DFT results

elemental antimony (Cmce), no spin | r²SCAN+rVV10 | volume 31.9 Å³/atom [expt.: Sb (R-3m): volume 30.20 Å³/atom (diffraction)]
ordered Ge0.1Si0.9 (I-4) | DFT-r2SCAN | magnetic moment 0.00 μB/atom
Ta8CoPt7Ga8 (F-43m) | DFT-r2SCAN | bulk modulus 192 GPa
LaNi2P2 (I4/mmm) | DFT-r2SCAN | bulk modulus 101 GPa
BaBe2O3 (Cmcm) | an optimally tuned hybrid (PBE-based, with a spin-orbit correction) | theoretical excess of the least direct gap over the band gap, by the optimally tuned hybrid 0.00 eV
Li8Al2S7 (P-1) | DFT-r2SCAN | shear modulus 20 GPa | Young's modulus 49 GPa
K11Pt4(HSO3)4(SO3)4Br2Cl7 (P1), no spin | DFT-r2SCAN | density 3.28 g/cm³ | cohesive energy 3.92 eV/atom
Co5Pt2 (C2/m), (112)-oriented surface | RPBE (remark: on (112), nearest to Co) | barrier to splitting gaseous O2 in RPBE 0.06 eV
Sc4Ir7As6 (Im-3m), (110) surface | DFT-r2SCAN | surface energy 1.19 J/m2
Ti4AuAl11 (I4/mmm), (111)-oriented surface | RPBE | adsorption energy of H by RPBE -0.28 eV
Cr3Si-type Nb3Sb | DFT-r2SCAN | density 9.03 g/cm³ | energy above competing phases -140 meV/atom | cohesive energy 5.82 eV/atom | states at Fermi level 0.33 per eV per atom [expt.: density 9.126 g/cm³ (β-W)]
K3AgMg4(AsO4)2(PO4)2·4H2O (P1) | DFT-r2SCAN | hole self-trapping energy 1.37 eV | depth of the self-trapped hole's level 2.85 eV